Simulation summary

Calculations on rutile GeO2 (P42/mnm) (-1.5% biaxial strain in the (001) plane) with PBEsol yield an elastic constant C33 of 527.5 GPa, an elastic constant C44 of 151.2 GPa, an energy relative to the unstrained cell of 5.120 meV/atom, a mean in-plane stress, positive in tension of -5.832 GPa, a Poisson's ratio (Hill average) of 0.276 and a longitudinal speed of sound in a polycrystal of 8.382 km/s. In the lab, unstrained GeO2 (rutile structure, P42/mnm) shows a C33 of 599.4 GPa (298 K) and a C44 of 161.5 GPa (298 K). In the lab, unstrained GeO2 (rutile, P42/mnm) shows a longitudinal speed of sound of 8.56 km/s (293 K, Hill average of single-crystal elastic constants, ultrasonic pulse). In the lab, unstrained GeO2 (tetragonal, P42/mnm) shows a Poisson's ratio of 0.26.
Calculations on ScCdGe (P63mc) with PBEsol yield an elastic constant C33 of 114.2 GPa, an elastic constant C44 of 51.32 GPa, a Poisson's ratio (Hill average) of 0.336, a longitudinal speed of sound in a polycrystal of 4.280 km/s, a transverse speed of sound in a polycrystal of 2.128 km/s and an elastic Debye temperature of 265.9 K.
Calculations on ScAlN2 (R3m) with r²SCAN+rVV10 yield a volume of 12.4 Å³/atom.
Calculations on cubic ZnS with PBEsol (remark: without LO-TO splitting) yield a highest zone-center phonon of 282 cm-1. Experimentally, it has a highest zone-centre phonon of 277.5 cm⁻¹ (16 K, Raman scattering).
Calculations on L12 Pt<sub>3</sub>In (Pm-3m) (ε<sub>biax</sub> = -1.5% in the (001) plane, all other strains zero) with PBEsol yield a density of states within about 0.2 eV of the Fermi level of 0.709 states/eV per atom, a mean Fermi velocity of 4.077 10⁵ m/s, a Drude plasma energy (mean over directions) of 5.072 eV, a Drude plasma energy (in the basal plane) of 5.140 eV, a Drude plasma energy (along c) of 4.934 eV and a resistivity times mean free path, ρλ (mean over directions) of 9.259 10⁻¹⁶ Ω m².
Calculations on GaAl<sub>2</sub>As<sub>3</sub> (P3m1) with PBEsol (remark: without LO-TO splitting) yield a highest zone-center phonon of 369 cm-1.
Calculations on AgAl<sub>3</sub> (I4/mmm) with r2SCAN yield a bulk modulus of 94 GPa.
With SevenNet-l3i5 (machine-learned potential), we obtain for IrPtNiAl<sub>3</sub> (P4mm) a volume of 13.6 Å³/atom.
Calculations on wurtzite AlN (P63mc) (at 20 GPa) with PBEsol yield a shear modulus (Hill average) of 117.8 GPa, a Young's modulus (Hill average) of 309.4 GPa, an elastic constant C11 of 456.2 GPa, an elastic constant C12 of 219.7 GPa and an elastic constant C13 of 186.5 GPa. Experimentally, AlN (P63mc) at ambient pressure has a shear modulus of 130 GPa, a C11 of 410 GPa and a C12 of 149 GPa. Experimentally, AlN (hexagonal, P63mc) at ambient pressure has a Young's modulus of 350 GPa (ceramic, approximate). Experimentally, AlN (wurtzite, P63mc) at ambient pressure has a C13 of 99 GPa (298 K).
Calculations on Hf<sub>2</sub>CuAl (P4/mmm) with r2SCAN yield a resistivity times mean free path, ρλ (in the basal plane) of 10.45 10⁻¹⁶ Ω m², a Poisson's ratio (Hill average) of 0.320, a longitudinal speed of sound in a polycrystal of 4.269 km/s, a transverse speed of sound in a polycrystal of 2.199 km/s and an elastic Debye temperature of 282.4 K.
Calculations on T2-MgAl<sub>2</sub>C<sub>2</sub> (P-3m1) (+2% axial strain in the [11-20] direction) with PBEsol+D3(BJ) yield a calculated band gap of 1.49 eV.
With PBEsol, we obtain for ordered Ta<sub>0.5</sub>Nb<sub>0.5</sub>C (P-6m2) a lattice constant a of 3.025 Å, a lattice constant c of 5.719 Å, a density of 10.91 g/cm³ and a mean distance to the nearest neighbour of 2.255 Å.